RhGa₁₃In₂O₂₄ (P1) / r2SCANh / volume per atom 10.9 Å^3/atom
Y₃AsS₃ (Pm3̄m) / r2SCAN+rVV10 / volume per atom 24.8 Å^3/atom
TiWO4 (P2/m) / r2SCAN+U / volume per atom 11.0 Å^3/atom
CrV₂B₆ (P6/mmm) / revTPSS / volume per atom 7.6 Å^3/atom
Ni₈Ba₃CsGe₂As₆ (P4/mmm) / r²SCAN / volume per atom 20.9 Å^3/atom
ScBiSr₂O₆ (P2₁/c) / r²SCAN / volume per atom 13.8 Å^3/atom
magnesium antimonate (P321) / r2SCAN+rVV10 / volume per atom 11.3 Å^3/atom [experiment: MgSb2O6 (P42/mnm): volume 10.97 Å³/atom (diffraction)]
AlGaNb (Imm2) / r²SCAN / volume per atom 16.2 Å^3/atom
Co₄GeAs₃ (Pm) / r²SCAN / volume per atom 13.0 Å^3/atom
Mn2Fe3Ge3 (P63/mmc) / r²SCAN / volume per atom 13.3 Å^3/atom
MgCuTeSe₃O₁₀ (P1) / r2SCAN+U+rVV10 / volume per atom 13.4 Å^3/atom
AlRh₂Ni₂NaKSi₃ (P4mm) / r2SCAN+rVV10 / volume per atom 17.3 Å^3/atom
Zn₄Ni₄As₄H (Cm) / r²SCAN / volume per atom 13.8 Å^3/atom
BiLaOS₂ (C2/m) / r2SCAN+D4 / volume per atom 22.9 Å^3/atom
CuNi₃ (I4/mmm) / r²SCAN / volume per atom 10.7 Å^3/atom
HgZnO2 (R-3m) / HSE / volume per atom 13.7 Å^3/atom